DFT results

In experiments on Cs2SnI6 (Fm-3m), a = 11.628 Å (cubic vacancy-ordered perovskite, powder XRD).
Q: What does DFT (PBE) give for Cs2SnI6 (Fm-3m, #225)?
A: The lattice parameter a is 12.05 Å, the density is 4.353 g/cm³ and the ⟨dNN⟩ is 3.211 Å.

Q: What does DFT (PBE) give for Ca2ZrPbO6 (P4/mmm, #123)?
A: The density is 5.374 g/cm³, the ⟨dNN⟩ is 2.248 Å, the lattice parameter a is 5.908 Å, the cell length c is 4.202 Å and the average distance from the Ca site to its 12 nearest neighbors is 2.960 Å.

Task: estimate the LAK result for NdFeO3 (Pm-3m) (remark: not the ground state).
Answer: net magnetic moment μ 1.51 μB per atom

Task: estimate the DFT (PBEsol) result for Mn2Ni4ZnGe (C2/m, #12).
Answer: net magnetic moment μ 1.00 μB per atom

Task: estimate the DFT (PBE) result for CuAu-ordered GaP0.5As0.5 ((100) in-plane biaxial strain of +1%).
Answer: volume 22.6 Å³/atom

Q: What does vdW-DF-cx give for WV2 (Fd-3m, #227) (with the lattice vectors of TaV2)?
A: The DOS within ~0.2 eV of EF is 0.578 states/eV per atom.

Task: estimate the MS2 result for ordered Ga0.25Al0.75N (P-43m, #215) (under 4 GPa).
Answer: volume 10.4 Å³/atom

Q: What does DFT-LDA give for MoSeTe (P3m1, #156)?
A: The volume is 21.5 Å³/atom.

Q: What does DFT (r2SCAN) give for orthorhombic perovskite NaZnF3 ((001)-plane biaxial strain: +3%, cell clamped out of plane)?
A: The calculated minimum direct band gap is 4.454 eV.

Q: What does SCAN give for CSi2O6 (C222, #21)?
A: The calculated minimum direct band gap is 6.546 eV.

Task: estimate the DFT (PBE) result for Hf2MoMnAl2 (Amm2, #38) ((010) in-plane biaxial strain of +2%).
Answer: volume 17.2 Å³/atom

Q: What does non-SCC DFTB (tight binding) give for C2Si (P3m1, #156) ((0001) in-plane biaxial strain of -3.6%)?
A: The minimum optical phonon frequency ω_min at the Γ point (imaginary modes negative) is 256.0 1/cm.

Q: What does DFT (PBEsol) give for CaVS3 (P4mm, #99) (FM)?
A: The net magnetic moment μ is 0.20 μB per atom.

Task: estimate the MACE-MPA-0+D3(BJ) (machine-learned potential) result for Pb2TiSnO6 (Fm-3m) (remark: without LO-TO splitting).
Answer: ω_max(Γ) 772 1/cm

Measurements on SiC (alpha, wurtzite, P63mc) find an electron mass of 0.6 m_e (300 K).
Task: estimate the BLYP result for wurtzite SiC.
Answer: average electron effective mass 0.39 m_e

Task: estimate the DFT (r2SCAN) result for VW2 (Fmmm).
Answer: DOS within ~0.2 eV of EF 0.537 states/eV per atom and average band velocity magnitude at EF 6.292 10⁵ m/s

Q: What does PBE+D3 give for Al2TeSe (R3m)?
A: The ΔEf is -0.53 eV per atom.

Q: What does DFT (PBEsol) give for PbSiCO (P3m1, #156) (remark: doubtful)?
A: The average band velocity magnitude at EF is 2.091 10⁵ m/s.

As measured, Mo0.5W0.5S2 (alloy, P63/mmc) has a smallest direct gap of 1.86 eV (300 K, A exciton transition energy, exciton binding not added).
Task: estimate the LDA (VWN) result for WMoS4 (P-6m2).
Answer: calculated minimum direct band gap 1.554 eV

Q: What does CHGNet 0.3.0 (machine-learned potential) give for ZrNbCN (P4/mmm, #123) (-0.5% [001] uniaxial strain)?
A: The total energy per atom referenced to zero strain is 0.206 meV atom⁻¹ and the stress along the uniaxial loading direction (positive for tension) is -1.170 GPa.

Q: What does PET-OMAD-S (machine-learned potential) give for Na2AgInP2 (P-4m2) (remark: without LO-TO splitting)?
A: The ω_max(Γ) is 284 1/cm.

Task: estimate the PBE+U result for Eu2Mn15Ga2C3 (R-3m, #166).
Answer: net magnetic moment μ 0.28 μB per atom

Task: estimate the DFT (PBE) result for ordered Hf0.2Zr0.8O2 (R-3m, #166) (under 6 GPa).
Answer: volume 10.9 Å³/atom

Task: estimate the DFT (r2SCAN) result for LiZn3B (P6/mmm, #191).
Answer: calculated E_gap 0.00 eV